Simulation summary

BiAgS in Pnma by DFT-PBEsol (remark: without LO-TO splitting) → highest optical phonon frequency at Γ 293 cm^-1
ordered BCl1.5I1.5 in Pm, at 1.5 gigapascals by HSE06+D3 (remark: without LO-TO splitting) → highest optical phonon frequency at Γ 943 cm^-1
GaNaGe in P63/mmc by DFT-PBEsol (remark: without LO-TO splitting) → highest optical phonon frequency at Γ 283 cm^-1
PtPdH6 in R-3 by DFT-r2SCAN (remark: without LO-TO splitting) → highest optical phonon frequency at Γ 2064 cm^-1
Mg3Sr2O5 in Immm, under uniaxial strain of +1.6% in the [001] direction by DFT-r2SCAN (remark: without LO-TO splitting) → highest optical phonon frequency at Γ 587 cm^-1
InAgTe2 in R3m by DFT-r2SCAN (remark: without LO-TO splitting) → highest optical phonon frequency at Γ 186 cm^-1; vs observed: InAgTe2 (I-42d): highest zone-centre phonon 168 cm⁻¹ (far-infrared reflectivity)
TiCo2Al2 in I4/mmm, at 2 GPa by DFT-PBEsol (remark: without LO-TO splitting) → highest optical phonon frequency at Γ 342 cm^-1
Zn4Mg3S7 in R3m by PET-OMat-S (machine-learned potential) (remark: without LO-TO splitting) → highest optical phonon frequency at Γ 399 cm^-1
L1₂-ordered AgPt3, ε = +2% along [110], all other strain components zero by DFT-HSE06 (remark: without LO-TO splitting) → highest optical phonon frequency at Γ 197 cm^-1
Ti2TaMoSi4 in Pmm2 by DFT-PBEsol (remark: without LO-TO splitting) → highest optical phonon frequency at Γ 422 cm^-1
Al3GaIn2As6 in P3m1 by DFT-r2SCAN (remark: without LO-TO splitting) → highest optical phonon frequency at Γ 377 cm^-1
WRuO4 in I41md by DFT-r2SCAN (remark: without LO-TO splitting) → highest optical phonon frequency at Γ 875 cm^-1
Y2AgF8 in C2/m, on the lattice of La2AgF8 by DFT-HSE06 (remark: without LO-TO splitting) → highest optical phonon frequency at Γ 412 cm^-1
1T-PtTe2, strained +2.25% in shear between [1-100] and [11-20] by DFT-r2SCAN (remark: without LO-TO splitting) → highest optical phonon frequency at Γ 171 cm^-1
Ti3Pt4 in I4/mmm, +1.6% uniaxial strain along [100], other dimensions held by DFT-PBEsol (remark: without LO-TO splitting) → highest optical phonon frequency at Γ 264 cm^-1
ordered Ba0.5Sr0.5CaSi0.75Ge0.25 in I4mm by DFT-r2SCAN (remark: without LO-TO splitting) → highest optical phonon frequency at Γ 244 cm^-1
Ag4Pd2Ca in I4/mmm by PET-OMAD-S (machine-learned potential) (remark: without LO-TO splitting) → highest optical phonon frequency at Γ 229 cm^-1
NbCsCl6 in R-3, at 6 gigapascals by DFT-r2SCAN (remark: without LO-TO splitting) → highest optical phonon frequency at Γ 390 cm^-1
LuHfGe4 in Pm by DFT-r2SCAN (remark: without LO-TO splitting) → highest optical phonon frequency at Γ 247 cm^-1
Sn2Si3C3 in Pm, biaxially strained by +0.5% in the (100) plane by PET-MAD-S 1.6 (machine-learned potential) (remark: without LO-TO splitting) → highest optical phonon frequency at Γ 1068 cm^-1
Cu2Mg2Ba in I4/mmm by DFT-HSE06 (remark: without LO-TO splitting) → highest optical phonon frequency at Γ 222 cm^-1
BiTeBr in P63mc by rev-vdW-DF2 (remark: without LO-TO splitting) → highest optical phonon frequency at Γ 162 cm^-1; vs observed: BiTeBr (ambient-pressure layered phase, BiTeI type, P3m1): highest zone-centre phonon 152 cm⁻¹ (single crystal, 300 K, Raman spectroscopy)
Ca3SeC3 in P-6m2 by SevenNet-l3i5 (machine-learned potential) (remark: without LO-TO splitting) → highest optical phonon frequency at Γ 1752 cm^-1
Ag2MgSc3 in P4/mmm by DFT-HSE06 (remark: without LO-TO splitting) → highest optical phonon frequency at Γ 259 cm^-1